Task: estimate the r²SCAN result for SrCdSnH2 in P3m1.
Answer: calculated electronic band gap 0.00 eV

Task: estimate the r²SCAN result for GeSiCSn(11-20) in #160 (9.4 Å film).
Answer: D(E) averaged from about 0.2 eV below to about 0.2 eV above EF 0.181 states/eV per atom

Task: estimate the GGA-PBEsol result for neutral interstitial H (H_i) in ordered Sn0.75Ge0.25O2 in #47 (24-atom cell, from the pure elements).
Answer: formation energy 0.26 eV

Task: estimate the r²SCAN result for Ni3Pd2Co(010) in #38 (7.5 Å film).
Answer: net spin moment 0.85 μB/atom

Task: estimate the r²SCAN result for the (100) surface of InGaAs2 in Pmn21 (12.4 Å film).
Answer: electron affinity 3.97 eV

Q: What does PBE+D3(BJ) give for P substituting for Se in NbWSe2Te2 in P-6m2 (1 in 8)?
A: The unit-cell edge length a is 3.400 Å, the c-axis length is 13.30 Å, the average of the 3 shortest interatomic distances from the doping site is 2.443 Å and the relative variation of the volume per atom is -1.525 %.

Task: estimate the PBEsol+D3(BJ) result for the (10-11) surface of hexagonal La2O2S in P-3m1 (9.3 Å film).
Answer: electron affinity 2.02 eV

Experimentally, ReSTe (F-43m) has a volume of 21.19 Å³/atom (diffraction).
Task: estimate the PET-MAD-S 1.6 (machine-learned potential) result for ReSTe in F-43m.
Answer: volume 21.3 A^3/atom